Computed values

GGA-PBEsol run on Mg4MnSe4Te (space group I-4, tetragonal) finished: calculated E_gap = 1.75 eV
r²SCAN run on H2V2O5 (space group C2/m), +1.2% biaxial strain in the (001) plane finished: calculated E_gap = 0.00 eV; vs experiment: H2V2O5 (C2/m): optical gap 1.2 eV (nanostructure, absorption onset from reflectance)
GGA-PBEsol run on Hf4Ta4MnRu7 (space group P-43m, cubic) finished: atomic volume = 15.8 A^3/atom
SevenNet-l3i5 (machine-learned potential) run on MgCu2GeTe4 (space group Amm2, orthorhombic) finished: incompressibility = 42 GPa